First-principles data

Compound & Space group & Case & Theory & Volume per atom [Å³ per atom] & experimental value \\
\hline
Sb$_{2}$Te$_{3}$ & R$\bar{3}$m, #166 & - & r²SCAN+D3(BJ) & 32.7 & volume 31.97 Å³/atom (302 K, diffraction) \\
Al$_{3}$Ga$_{2}$InP$_{6}$ & Cm, #8 & ε_[001] = +1.6%, uniaxial & SevenNet-l3i5 (machine-learned potential) & 21.8 & - \\
ordered Ge$_{0.3}$Si$_{0.7}$ & Imm2, #44 & -1.6% equibiaxial strain in (001) & GFN1-xTB (tight binding) & 22.3 & - \\
Sc2InAlN4 & C2/m & - & PET-OMat-S+D3(BJ) (machine-learned potential) & 10.9 & - \\
PbGeSi$_{4}$N$_{8}$ & F$\bar{4}$3m, #216 & - & DFT-PBEsol & 9.6 & - \\
V$_{2}$CuAuSe$_{4}$ & P$\bar{6}$m2, #187 & - & DFT-PBE & 19.3 & - \\
cubic perovskite NbKO$_{3}$ & - & - & DFT-PBE & 13.0 & NbKO3 (P4mm): volume 12.98 Å³/atom (diffraction) \\
B20 PtAl & P213 & at 12 GPa & DFT-r2SCAN & 13.8 & - \\
Al$_{5}$Cu$_{2}$Ni$_{2}$Ir & Cm, #8 & +1% equibiaxial strain in (001) & PET-OMat-S (machine-learned potential) & 14.0 & - \\
AlYO$_{3}$ & R$\bar{3}$c, #167 & - & DFT-PBEsol & 10.0 & AlYO3 (P63/mmc): volume 12.34 Å³/atom (diffraction) \\
MnAs & P6$_{3}$/mmc, #194 & - & DFT-PBEsol & 14.8 & MnAs (Pnma): volume 16.73 Å³/atom (diffraction) \\
PtNa$_{2}$ & P6$_{3}$/mmc, #194 & - & DFT-PBE & 21.7 & - \\
Cd6Zn2S3Se5 & R3m & - & PET-OMAD-S (machine-learned potential) & 20.3 & - \\
Ta2O5 & Cmmm & +0.8% biaxial strain in the (001) plane & MACE-MPA-0+D3(BJ) (machine-learned potential) & 14.3 & unstrained Ta2O5 (Pmmm): volume 12.73 Å³/atom (diffraction) \\
wurtzite GaN & P6$_{3}$mc, #186 & -0.75% equibiaxial strain in (0001) & GFN1-xTB (tight binding) & 12.8 & unstrained GaN (P63mc): volume 11.52 Å³/atom (diffraction) \\
ordered Sn$_{0.125}$Ge$_{0.125}$Si$_{0.75}$ & R3m, #160 & - & DFT-PBE & 22.5 & - \\
CaF$_{2}$ & Pnnm, #58 & - & PET-OMAD-S (machine-learned potential) & 15.7 & CaF2 (Fm-3m): volume 13.59 Å³/atom (diffraction) \\
ordered PbS$_{0.5}$Se$_{0.5}$ & P4/mmm, #123 & - & DFT-PBE & 28.6 & - \\
HfSc$_{2}$PbO$_{6}$ & P4/mmm, #123 & - & SevenNet-0 (machine-learned potential) & 12.9 & - \\
NiO & R$\bar{3}$m, #166 & +1.2% equibiaxial strain in (11$\bar{2}$0) & MACE-MPA-0 (machine-learned potential) & 9.7 & unstrained NiO (Fm-3m): volume 9.12 Å³/atom (diffraction) \\
Ni$_{2}$BaGeSi & I4mm, #107 & - & MACE-MPA-0 (machine-learned potential) & 20.4 & - \\
HfTiCN & R3m, #160 & ε_[0001] = +1.5%, uniaxial & PET-OMAD-S (machine-learned potential) & 10.8 & - \\
ordered NiGe$_{0.5}$Si$_{0.5}$ & Pmc2$_{1}$, #26 & ε_[010] = -1%, uniaxial & DFT-PBEsol & 12.4 & - \\
cristobalite SiO$_{2}$ & P4$_{1}$2$_{1}$2, #92 & +2% equibiaxial strain in (110) & DFT (LDA) & 14.5 & unstrained SiO2 (P41212): volume 14.36 Å³/atom (301 K, diffraction) \\